Computed values

Compound & Space group & Case & Method & Remark & Result & measured \\
\hline
TiO$_2$ (anatase, 8 f.u.) with 1 of the Ti sites occupied by Pb and 1 of the O sites vacant & - & lowest-energy config. found, stress σ = 0 & LDA & the same calculation in r2SCAN+rVV10 missed its lab check; the rutile cell is partly reconstructed; the anatase cell is partly reconstructed; these methods wrongly put other TiO2 phases below rutile & relative phase energy E − E(rutile) 0.6 meV per formula unit & - \\
gaseous SnMe3(NSi2H6)⁻ & - & doublet, anion of: (disilylamido)trimethyltin & ωB97X-D3(BJ) & the ion is at best metastable & max. Hirshfeld spin population per Me ligand 0.22; Hirshfeld spin population on the disilylamido ligand 0.23 & - \\
hcp Ru(0001) / 7 atomic planes of hcp Ti(0001) / hcp Ru(0001) junction & - & stacking sequence from the bottom, 16:13:16 surface-cell match, coherency strain at most 1.5%, relative azimuthal rotation of close-packed rows between neighbours 14° then 14° & PBEsol + Landauer transport & the same calculation in r2SCAN missed its lab check on sharp joins of pure metals; an idealized interface & resistance-area product 2.49 fΩ m²; mean probability of electron backscattering at the interface 80.6 %; Landauer conductance per unit area 0.3243 ×10¹⁵ S/m² & - \\
the gas-phase reaction CH3CH2SH + Si(NH2)(OSiH3)3 → NH3 + Si(OSiH3)3(SCH2CH3) & - & second reactant: a molecular model of an amino group on oxide; surface modeled: silicon oxynitride & ωB97X-D3(BJ) & - & H-N bond length in the first product (bond formed by the reaction) 1.01 Å; MBO of the newly formed H–N bond in product 1 1.00; Si-S distance (new bond, second product) 2.11 Å; Mayer bond order of the new Si-S bond in the second product 1.16; Hirshfeld partial charge on Si at the reaction center of the second product 0.52 e & - \\
L21 Cu$_2$TiAl & - & - & PBEsol & - & cell parameter a 5.957 Å & a = 6.024 Å \\
splitting of surface-bound SiI into adsorbed iodine and silicon atoms on Cu(111) & - & - & harmonic transition-state theory on RPBE//rev-vdW-DF2 & the saddle is mainly another motion than the bond's breaking & log10(k$_1$/s⁻¹), forward step, T = 200 °C 8.6; log10(k$_1$/s⁻¹), forward step, T = 300 °C 9.3; log10(k$_1$/s⁻¹), forward step, T = 400 °C 9.8; log10 of the reverse rate coefficient in s⁻¹ per surface site at 300 °C, for unit coverages of the reacting species 9.9 & - \\
bare W(110) & - & Si atom (in C6H17N3Si; bonded to 3 N, and to 2 W of the surface) of reacted SiH(NMe2)3 (split into C6H18N3Si (on W) and H (on W)), coverage 0.88 per nm² & r2SCAN+rVV10 & other products may be lower & d$_{min}$(Si–N) 1.73 Å; longest Si–N bond length 1.92 Å; length of the shortest bond from silicon to surface tungsten 2.61 Å; maximum Si–W bond distance to the substrate 2.69 Å; height h above the top non-H atom of the adsorbate-free slab 2.2 Å & - \\
cleavage of the RuFCl2–F bond in gas-phase RuF2Cl2 & - & - & ωB97M-V//ωB97X-D3(BJ) & not checked against measurements; a ground state's spin is unsure & ΔE$_{diss}$(0 K) 3.08 eV & - \\
RhH(PF$_3$)$_4$ adsorbed at the Si-terminated (011) face of MnP-structured RhSi, with axes b < a < c & - & - & rev-vdW-DF2 & this method missed its lab check & E$_{ads}$ (negative if bound) -0.63 eV; formation energy referenced to solid Rh and gas-phase HF, PH$_3$ and H$_2$ -8.13 eV & - \\
SiO2 on Si0.5Ge0.5(001) strained to Si & - & Si dangling bond (backed by two Si and one Ge, a centre of the Pb family) near the interface, 0.9 Å into the Si0.5Ge0.5 from interface 1, total charge +1, reaction: Si-H + H on an anion → bare Si + H2 & HSE06 & one path at one site in one model; this method missed its lab check & transition state energy (E$_{TS}$) with respect to the isolated neutral DB, gaseous H$_2$ and a hole at the Si$_{0.5}$Ge$_{0.5}$ valence band edge 0.63 eV; E$_{final}$ − [E(isolated DB⁰) + E(H$_2$, gas) + E(h⁺ at Si$_{0.5}$Ge$_{0.5}$ VBM)] 0.43 eV & - \\
organosilicate glass (SiCOH) with CH3/Si = 2/3 (Si$_{27}$C$_{18}$O$_{45}$H$_{54}$ model) & - & one Ar atom, lowest-energy solute site in one amorphous cell, centred 2.9 Å from the nearest atom of the solute-free host, minimum solute–host separation r(Ar–H) = 3.01 Å & r2SCAN+rVV10 & not checked against measurements; the glass is a bond-switching model & E(host + dissolved gas) − E(host) − E(free gas) -0.18 eV; zero-point energy (ZPE) contribution to the energy of solution 0.01 eV & - \\
Au3In2 & P-3m1 & r2SCAN structure & PBEsol + Boltzmann transport with a constant mean free path & the same calculation in r2SCAN missed its lab check; the lattice has imaginary phonons at 295 K in one or more functionals & initial slope dρ_H/dB of the ordinary Hall resistivity for B ∥ a at 295 K (negative if electron-like) 0.531 ×10⁻¹⁰ m³/C; low-field ordinary Hall coefficient R$_H$ at 295 K for B ∥ c 0.860 ×10⁻¹⁰ m³/C; low-field ordinary Hall constant at 295 K, averaged over field directions (positive if hole-like) 0.641 ×10⁻¹⁰ m³/C & - \\